Simulation summary

Crystal	Symmetry	System	measured	Functional	Remark	Result
Au3Hf	Pmmn	a < b setting	-	GGA-PBEsol	not checked against measurements	λ 0.335; a-axis transport EPC constant 0.337; b-axis transport EPC constant 0.376; λtr along the c axis 0.361; ω_log 9.52 meV
Pt2W	Immm	-	-	r²SCAN + spin-orbit coupling	not checked against measurements	λ 0.539; a-axis transport EPC constant 0.717; b-axis transport EPC constant 0.532; λtr along the c axis 0.596; ω_log 14.5 meV
C14 Os2Y	P63/mmc	-	electron–phonon coupling constant = 0.63 (hexagonal Laves C14, MgZn2-type, by McMillan's formula, heat capacity with McMillan inversion)	RPBE	not checked against measurements; the phonons aren't converged; the lattice has imaginary phonons at 295 K in one or more functionals	λ 1.37; a-axis transport EPC constant 1.37; λtr along the c axis 1.27; ω_log 9.81 meV
Ag2Ca	Imma	-	-	r²SCAN	not checked against measurements	λ 0.191; a-axis transport EPC constant 0.170; b-axis transport EPC constant 0.203; λtr along the c axis 0.176; ω_log 8.98 meV